DFT results

L12 PtAu3 (Pm-3m, #221) by PW91 → formation energy 0.04 eV per atom
boron monoarsenide (P6_3/mmc, #194), ultrathin sheet, 1L by vdW-DF-cx → cleavage energy 0.35 J/m²
CoCuSi2 (Pmn2_1, #31) by PET-OMat-S (machine-learned potential) (remark: doubtful: it relaxed to a cell whose proportions differ from the given one's by over 8%) → bulk modulus 140 GPa
Ag2CuSn (Pmm2) by GGA-PBEsol → formation energy 0.02 eV per atom
polar orthorhombic hafnium(IV) oxide (Pca2_1, #29), point defect Cu_Hf, 1 out of 8 by GGA-PBEsol → net spin moment of the cell 1 μB, largest spin moment on one atom 0.298 μB
TiVO4 (Cmmm), (010) surface, 6.6 Å film by GGA-PBE → mean distance to the nearest neighbour 1.849 Å, distance between the film's outermost nuclei 5.897 Å, shortest distance between two atoms 1.781 Å
TaMoN2 (P3m1, #156) by GGA-PBE → density of states within about 0.4 eV of the Fermi level 0.328 states/eV per atom
SnGeTe2 (0 1 0) (Cm, #8), film 8.6 angstroms in thickness by PET-OMat-S (machine-learned potential) → surface energy 0.19 J/m²
titanium (Fm-3m, #225) by PET-OMat-S (machine-learned potential) → longitudinal speed of sound in a polycrystal 5.337 km/s, transverse speed of sound in a polycrystal 2.728 km/s, elastic Debye temperature 352.2 K [experimental value: Ti (P63/mmc): longitudinal speed of sound = 6000 m/s (293 K), transverse speed of sound = 3.12 km/s (at room temperature); Ti (α, A3, P63/mmc): Debye temperature = 415 K]
zincblende mercury(II) selenide by DFT-LDA → volume 28.1 Å³ per atom [experimental value: volume = 28.07 Å³/atom (diffraction)]
ilmenite-type zinc metatitanate (0001) (R-3, #148), film 13.8 angstroms in thickness by HSEsol → electron affinity 2.62 eV
Ru4AlGe3 (Im-3m, #229) by GGA-PBE → theoretical band gap 0.00 eV